Calculated properties

HfRh [Pmma] by HSE → cell volume per atom 17.3 A^3/atom; vs experiment: HfRh (Pm-3m): volume 16.80 Å³/atom (diffraction)
LiHF₂ [R3̄m] by GGA-PBEsol → cell volume per atom 8.5 A^3/atom
MnAgZnIn [P4mm], -2.25% uniaxial strain along [110] by AM05 → cell volume per atom 15.8 A^3/atom
Cd4SbAsI2 [I-4] by SCAN+rVV10 → cell volume per atom 34.9 A^3/atom
In₂Ga₃NAs₄ [R3m] by HSE → cell volume per atom 22.4 A^3/atom
MgBi₂ [I4₁22] by r²SCAN → cell volume per atom 33.6 A^3/atom
Ba₂SrMn₂O₈ [R3̄m], +0.75% biaxial strain in the (0001) plane by GGA-PBEsol → cell volume per atom 14.8 A^3/atom
Cs4RbCuO2S [P4/mmm] by mBEEF → cell volume per atom 35.7 A^3/atom